First-principles data

- monoclinic Co2Pt3 (space group C2/m, monoclinic), on the lattice of Co2Ni3: AM05 calculated band-gap energy 0.00 eV
- HfO2 (space group Pa-3): vdW-DF (remark: doubtful) directional harmonic mean hole mass ⟨1/mh*⟩⁻¹ 1.264 mₑ
- NiSn (space group C2/m): r2SCAN cell volume per atom 16.4 Å³/atom [measured: NiSn (P63/mmc): volume = 18.18 Å³/atom (diffraction)]
- orthorhombic AuZn2 (space group Immm, orthorhombic), on the lattice of AuAg2: LDA (VWN) electronic DOS in a window of about ±0.2 eV centered on the Fermi energy 0.282 states/eV per atom
- orthorhombic Ca3YNP2 (space group Immm, orthorhombic), +1.5% uniaxial strain along [001], other dimensions held: r2SCAN ⟨dNN⟩ 2.558 Å, min. N–1NN distance 2.282 Å, largest N–ligand distance in the first coordination shell 2.583 Å
- orthorhombic zinc diphosphide (space group Pna21, orthorhombic): M05-2X calculated Eg^dir 4.539 eV [measured: ZnP2 (P43212): smallest direct gap = 2.46 eV (at an unstated temperature)]
- Cu7Pb (space group I4/mmm), on the lattice of Fe7Pb: MACE-MPA-0 (machine-learned potential) (remark: doubtful: a control may not isolate what it is meant to, or may not be quite as described) C44 -130.1 GPa
- B4P3As (space group I-42m): GLLB-SC (remark: doubtful) electron effective mass m* 0.30 mₑ
- NaMnAsO4 (space group I-4), spins 120° spiral: HSE06 net magnetization 0.00 Bohr magnetons per atom
- tetragonal Zr2GeSbTe2 (space group P-4m2, tetragonal): HSE06+D3(BJ) calculated band-gap energy 0.00 eV
- Au2ZnIn3 (space group Pn-3m): MACE-MPA-0 (machine-learned potential) lowest zone-centre optic mode frequency (negative when imaginary) 34.66 cm^-1
- AuCu4 (space group I4/mmm): vdW-DF3-opt2 (remark: doubtful: it includes the strain energy of another functional's geometry) ΔHf 0.01 eV atom⁻¹